Calculated properties

DFT (PBEsol) gives the francium cesium manganese fluoride FrCsMnF₅ (Pmmm, No. 47) (remark: doubtful) an electron effective mass of 7.16 m₀.
DFT (PBEsol) gives the copper molybdenum selenide CuMoSe₄ (P1, No. 1) (P1 order with 50% unlike pairs) a cell volume per atom of 19.3 Å3/atom.
HSE06+D3 predicts that C12H8O2S (C2/c) has a lattice constant a of 9.911 Å, a lattice parameter b of 13.78 Å, a c-axis lattice parameter of 7.057 Å, a density of 1.491 g/cm^3, an avg. NN distance rNN of 1.180 Å and a conventional unit cell angle β of 90.61 °. Measurements on C12H8O2S (C2/c) find a = 10.043, b = 13.844, c = 7.024 Å (single crystal, 173 K, single-crystal X-ray diffraction, on the paper's own axes).
r2SCAN meta-GGA gives YS (P63/mmc) (started as NiAs type) a density of 4.641 g/cm^3, an avg. NN distance rNN of 2.794 Å, a lattice constant a of 3.802 Å, a c-axis lattice parameter of 6.915 Å and a shortest Y nearest-neighbor distance of 2.794 Å. As measured, YS (cubic, Fm-3m) has a density of 4.92 g/cm³.